Simulation summary

DFT-PBEsol predicts that ZnSnAl$_4$O$_8$ in C2/m, No. 12 has a CBM effective mass of 0.60 m_0.

HSEsol predicts that a sheet of Bi5SbTe9 (+0.5% biaxial strain in its plane) has a VBM depth below vacuum of 5.65 eV.

DFT-PBEsol gives GeHfO$_4$ in P2$_1$/m, No. 11 (+1.5% uniaxial strain along [100]) (remark: doubtful: the cell may not be fully relaxed) a mean strain normal to the load axis of 0.077 %.

GFN1-xTB (tight binding) gives rutile titanium dioxide (+1% uniaxial strain along [100]) a mean atomic volume of 9.3 Å3/atom. Experiment gives unstrained TiO2 (P42/mnm) a volume of 10.39 Å³/atom (diffraction).

PBE+D3(BJ) gives GaAlAsSb in R3m, No. 160 (-3% biaxial strain in the (0001) plane) (remark: doubtful: it includes the strain energy of another functional's geometry) an elastic strain energy of 28.38 meV atom⁻¹.

DFT (r2SCAN) gives PdNi in Pmmn, No. 59 (spins alternating (110) planes) (remark: doubtful) a N(E) within ~0.4 eV of E$_F$ of 1.235 states/eV per atom.

PET-OMAD-S (machine-learned potential) predicts that Hf$_2$Zr$_2$Ti$_3$N$_7$ in R3m, No. 160 (-0.75% biaxial strain in the (0001) plane) has an elastic strain energy of 1.468 meV atom⁻¹ and a mean in-plane stress (negative in compression) of -2.997 GPa.

DFT-PBEsol gives Co$_2$NiPt in I4/mmm, No. 139 a net magnetic moment μ of 1.13 Bohr magnetons per atom.

LAK gives B2 MgSc in Pm$\bar{3}$m, No. 221 a N(E) within ~0.4 eV of E$_F$ of 0.912 states/eV per atom.

DFT-PBE gives Ba$_2$SnTiO$_6$ in P4/mmm, No. 123 (+2% uniaxial strain along [100]) a c-axis length of 8.157 Å, a ρ$_{calc}$ of 6.350 g/cm³, a mean nearest-neighbour distance of 2.192 Å, a shortest Ti–neighbor distance in the first coordination shell of 1.959 Å, a maximum distance from Ti to its first-shell neighbors of 2.101 Å and a mean strain normal to the load axis of -0.487 %.

hybrid DFT (HSE06) gives CaMgAsBr in Pmm2, No. 25 (on the lattice of CaMgAsI) a computed smallest valence-to-conduction band gap at the same k-point of 1.901 eV.

DFT-PBE gives LaBiAl$_2$O$_6$ in P4$_2$/mcm, No. 132 a direction-averaged hole mass m$_h$ (harmonic mean) of 1.174 m_0, a highest zone-center phonon frequency of the computed cell of 718.7 1/cm and an energy difference ΔE with respect to the I$\bar{4}$2m ordered configuration of 2.333 meV atom⁻¹.

EAM (force field) predicts that FePtNi$_6$ in Fm$\bar{3}$m, No. 225 (-1.5% uniaxial strain along [111]) has a mean atomic volume of 11.0 Å3/atom.

PBE0@PBE predicts that GeSiO$_4$ in Cmmm, No. 65 (+0.75% biaxial strain in the (001) plane) has a computed smallest valence-to-conduction band gap at the same k-point of 5.182 eV.

DFT-PBE predicts that Ca2RuNbO6 in P4/mmm (at 1.5 GPa) has a N(E) within ~0.2 eV of E$_F$ of 0.296 states/eV per atom and a largest single-site spin moment (m$_{max}$) of 0.000 Bohr magnetons.

PET-MAD-S 1.6 (machine-learned potential) predicts that TaNbC2 in R-3m (+3% biaxial strain in the (0001) plane) has a softest optical mode frequency at q = 0 (negative if unstable) of 85.30 1/cm.

Tersoff (force field) predicts that SiGe in Pmma, No. 51 (at 3 GPa) has a softest optical mode frequency at q = 0 (negative if unstable) of 180.4 1/cm.

DFT-PBEsol predicts that ZnTe (zinc telluride) in Cmcm, No. 63 (on the lattice of MnTe) (remark: doubtful) has a N(E) within ~0.4 eV of E$_F$ of 0.241 states/eV per atom.

PBE+D3(BJ) predicts that HfSSe in C2/m, No. 12 (+0.75% shear strain between [010] and [001]) has a computed smallest valence-to-conduction band gap at the same k-point of 0.425 eV.

DFT-PBEsol gives W3Mo3Co7 in R3m (+3% uniaxial strain along [0001]) a net magnetic moment μ of 0.14 Bohr magnetons per atom.

DFT-PBEsol gives MnZnS$_2$ in Cm, No. 8 (remark: doubtful) a direction-averaged hole mass m$_h$ (harmonic mean) of 0.785 m_0.

GW (G0W0 from PBE) predicts that BeSO4 in I-4 has a computed smallest valence-to-conduction band gap at the same k-point of 10.30 eV.

PET-OMat-S (machine-learned potential) predicts that CoNbSi$_2$ in Pmmm, No. 47 has a softest optical mode frequency at q = 0 (negative if unstable) of -110.7 1/cm.

DFT-PBEsol gives ScNbO$_4$ (scandium niobate) in Cmmm, No. 65 (on the lattice of GaNbO4) a softest optical mode frequency at q = 0 (negative if unstable) of -71.18 1/cm.

DFT (r2SCAN) predicts that TiSn$_3$Se$_8$ in R$\bar{3}$m, No. 166 (on the lattice of TiSn3S8) has a mean nearest-neighbour distance of 2.596 Å and an average nearest-neighbor distance at the 3-coordinate Se site of 2.632 Å.

PBEsol+D3(BJ) predicts that kesterite-type Cu$_2$HgSnSe$_4$ (remark: without LO-TO splitting) has a highest-frequency Γ mode without LO–TO splitting of 230 1/cm.

DFT-PBEsol predicts that Al2NP in P3m1 (+2.4% biaxial strain in the (0001) plane, other dimensions held) has a mean nearest-neighbour distance of 2.048 Å, a shortest N–neighbor distance in the first coordination shell of 1.907 Å and a maximum distance from N to its first-shell neighbors of 2.100 Å.

revPBE gives LaSc2In2N5 in R3m (on the lattice of YSc2In2N5) a CBM effective mass of 0.63 m_0.

revTPSS predicts that Al$_4$C$_2$Ge in R3m, No. 160 (at 4 GPa) has a N(E) within ~0.2 eV of E$_F$ of 0.266 states/eV per atom.

LAK predicts that Ta$_3$WN$_4$ in Imm2, No. 44 (+2% biaxial strain in the (010) plane, other dimensions held) has a N(E) within ~0.2 eV of E$_F$ of 0.265 states/eV per atom.

DFT (LDA) gives TaReS$_2$Se$_2$ in P$\bar{6}$m2, No. 187 a net magnetic moment μ of 0.00 Bohr magnetons per atom.

MACE-MPA-0 (machine-learned potential) gives Li$_2$CdSiO$_4$ in C222$_1$, No. 20 (+1.5% uniaxial strain along [001]) an elastic strain energy of 0.778 meV atom⁻¹ and a stress along the uniaxial loading direction (positive for tension) of 1.350 GPa.